{"compound": "rutile-type chromium dioxide", "method": "PBE+D3", "lattice constant a [Å]": 4.420, "lattice constant c [Å]": 2.913, "experiment": "a = 4.421 Å (rutile)"}
{"compound": "ZrI3", "space_group": "Pmmn", "method": "B3LYP", "remark": "it relaxed far from the starting structure", "lattice constant a [Å]": 6.860, "lattice constant b [Å]": 21.197, "lattice constant c [Å]": 12.263, "experiment": "a = 6.679, b = 12.594, c = 7.292 Å (293 K, diffraction, on the paper's own axes)"}
{"compound": "monoclinic Ag2MoI4O14", "space_group": "C2/c, No. 15", "method": "PBE0", "lattice constant a [Å]": 12.700, "lattice constant b [Å]": 5.807, "lattice constant c [Å]": 17.720, "cell angle β [degrees]": 99.04}
{"compound": "BaHo2CuO5", "space_group": "Pnma", "method": "HSEsol", "lattice constant a [Å]": 11.980, "lattice constant b [Å]": 5.575, "lattice constant c [Å]": 7.033, "experiment": "a = 12.182, b = 5.663, c = 7.134 Å (diffraction, on the paper's own axes)"}
{"compound": "rhombohedral SbI3", "space_group": "R-3", "method": "r2SCAN0", "lattice constant a [Å]": 7.726, "lattice constant c [Å]": 21.847, "experiment": "a = 7.48 Å (BiI3 type)"}
{"compound": "FeSi-type PdGa", "method": "HSE", "lattice constant a [Å]": 4.922, "experiment": "a = 4.89 Å (FeSi type)"}
{"compound": "monoclinic indium(III) bromide", "space_group": "C2/m, No. 12", "method": "optB88-vdW", "lattice constant a [Å]": 6.792, "lattice constant b [Å]": 11.758, "lattice constant c [Å]": 6.705, "cell angle β [degrees]": 109.27, "experiment": "a = 6.646, b = 11.641, c = 6.633 Å (diffraction, on the paper's own axes)"}
{"compound": "1T-platinum disulfide", "method": "vdW-DF-cx", "lattice constant a [Å]": 3.578, "lattice constant c [Å]": 4.751, "experiment": "a = 3.54, c = 5.02 Å (CdI2 type (C6))"}